KLiTe (space group P4/nmm), +2% biaxial strain in the (001) plane; GW (G₀W₀@LDA); calculated band-gap energy 3.62 eV
HfZr2SiO8 (space group Amm2, orthorhombic), in the HfZr2TiO8 lattice; PBE; avg. NN distance r_NN 1.954 Å; average nearest-neighbor distance at the 4-coordinate Si site 1.861 Å
Zr2Rh4AlSb (space group R-3m, rhombohedral), under biaxial strain of +2% in the (0001) plane; r2SCAN; DOS near E_F (about ±0.2 eV) 0.444 states/eV per atom; elastic strain energy 10.57 meV per atom; mean biaxial stress (tension positive) 4.986 GPa
ordered Sc0.75Ga0.25N (space group P4/mmm, tetragonal); PBE (remark: doubtful: it includes the strain energy of another functional's geometry); formation energy from the elements -1.61 eV atom⁻¹
CuIn4 (space group C2/m); PBEsol; DOS near E_F (about ±0.2 eV) 0.441 states/eV per atom
perite (PbBiO2Cl); PBE0@PBE; calculated band-gap energy 3.57 eV [experimental value: optical gap 2.45 eV (at an unstated temperature, by diffuse reflectance, on a powder)]
Al3B5As8 (space group P3m1, trigonal); r2SCAN+D3(BJ); density 4.546 g/cm³; avg. NN distance r_NN 2.124 Å; a 3.413 Å; unit cell dimension c 26.59 Å; first-shell ⟨d⟩ at the As site 2.250 Å
WS3 (space group P-42_1m, tetragonal), at p = 1 GPa; PBE+D3(BJ); average volume per atom 27.7 A^3/atom
MgPbO2 (space group Amm2, orthorhombic); MACE-MPA-0+D3(BJ) (machine-learned potential); formation energy from the elements -1.76 eV atom⁻¹
LaAlTe3 (space group P3m1, trigonal); PBE+D3(BJ) (remark: without LO-TO splitting); maximum zone-center phonon frequency (no LO-TO splitting) 352 1/cm
Hf2ZrS6 (space group C2/m, monoclinic), under biaxial strain of -3% in the (001) plane; PBE+D3(BJ); average volume per atom 20.5 A^3/atom
wurtzite CdTe, +2.25% shear deformation between [0001] and [1-100]; PBE0; calculated band-gap energy 1.94 eV [experimental value: CdTe (P63mc): band gap 1.47 eV (film, UV-Vis absorption)]
Pb2HfTiO6 (space group P4mm); SevenNet-0 (machine-learned potential); Voigt–Reuss–Hill shear modulus 42.98 GPa; modulus of elasticity (Hill average) 112.7 GPa; ΔE (vs. Pmm2 phase) -6.82 meV per atom; Poisson's ratio ν_H in the Hill approximation 0.311; aggregate compressional wave velocity V_P 4.221 km/s; v_t (polycrystal) 2.208 km/s
HfZr2NbO8 (space group P-4m2, tetragonal), under biaxial strain of -0.75% in the (001) plane; PBE (remark: doubtful: the average over energy may be far from the value at the Fermi level itself, and can even change the other way); DOS near E_F (about ±0.4 eV) 0.259 states/eV per atom
ordered Zr0.5Hf0.5O2 (space group Cmmm, orthorhombic); GW (G₀W₀@PBE); calculated lowest direct bandgap 5.274 eV
WO2Cl2 (space group Pmc2_1, orthorhombic), -3% axial strain along [100] at fixed cross-section; rev-vdW-DF2; avg. NN distance r_NN 1.994 Å; minimum first-shell distance around W 1.784 Å; first-shell W bond distance (max.) 1.797 Å
PbCd4S4Se (space group I-4m2, tetragonal); LDA; a 4.183 Å; unit cell dimension c 30.23 Å; density 5.426 g/cm³; avg. NN distance r_NN 2.548 Å; minimum first-shell distance around S 2.510 Å; first-shell S bond distance (max.) 2.789 Å
Hf4VC5 (space group R-3m); r2SCAN; DOS near E_F (about ±0.2 eV) 0.254 states/eV per atom
MgSiN2 (space group P3m1, trigonal); PBE (remark: without LO-TO splitting); maximum zone-center phonon frequency (no LO-TO splitting) 1024 1/cm [experimental value: MgSiN2 (wurtzite-derived orthorhombic, Pna21): highest zone-centre phonon 1026 cm⁻¹ (powder, Raman)]
In4TeSe2S (space group Fmm2, orthorhombic), under biaxial strain of -4.5% in the (001) plane; LDA; average volume per atom 24.7 A^3/atom
TiSi2O6 (space group C2, monoclinic); RPBE; formation energy from the elements -2.72 eV atom⁻¹
NiFe (space group R-3m, rhombohedral), uniaxially strained by -1% along [0001]; PBEsol; DOS near E_F (about ±0.2 eV) 0.903 states/eV per atom; average Fermi velocity 3.494 10⁵ m/s; spin polarization near the Fermi level -48.77 %; maximum site-projected spin moment 2.423 μB; elastic strain energy 1.446 meV per atom; stress along the uniaxial loading direction (positive for tension) -3.827 GPa [experimental value: unstrained Fe0.5Ni0.5 (alloy, Fm-3m): ordered moment 2.54 μB (single crystal, for Fe, 300 K, disordered, neutron scattering)]
NbMoReWS8 (space group Pmm2, orthorhombic); LDA; average volume per atom 16.9 A^3/atom
SnSb (space group P-6m2, hexagonal); PBEsol; average volume per atom 26.4 A^3/atom [experimental value: SnSb (Fm-3m): volume 28.79 Å³/atom (diffraction)]